Simulation summary

Pt2In3 [P63/mmc] was studied in r²SCAN, where its formation energy equals -0.55 eV per atom.
monoclinic EuI2 was studied in PBE, where its formation energy equals -1.62 eV per atom. Experiment gives it a formation enthalpy of -574.6 kJ/mol (298 K, Knudsen effusion).
Within PBE, TlCrCl3 [C2/c] is found to have a formation energy of -1.02 eV per atom.
Within HSE06, SrB2O3F2 [P31m] is found to have a formation energy of -3.07 eV per atom.
Within r2SCAN+rVV10, RbCuSb2Te4 [P2/m] is found to have a formation energy of -0.32 eV per atom.
Within r²SCAN, Fe2CrO4 [Imma] is found to have a formation energy of -1.88 eV per atom.
Within r²SCAN, MgTcO3 [R-3] is found to have a formation energy of -2.18 eV per atom.
Within r²SCAN, AuInBi [F-43m] is found to have a formation energy of -0.07 eV per atom.
Within PBE, KCuTe [I4/mmm] is found to have a formation energy of -0.48 eV per atom.
B3PS6 [R3] was studied in r2SCAN+rVV10, where its formation energy equals -0.36 eV per atom.
Rb2SiP2 [Ibam] was studied in HSEsol, where its formation energy equals -0.54 eV per atom.
Within r²SCAN, MnTe2 [R-3m] is found to have a formation energy of -0.40 eV per atom. In experiments on MnTe2 (Pa-3), the formation enthalpy is -125.6 kJ/mol.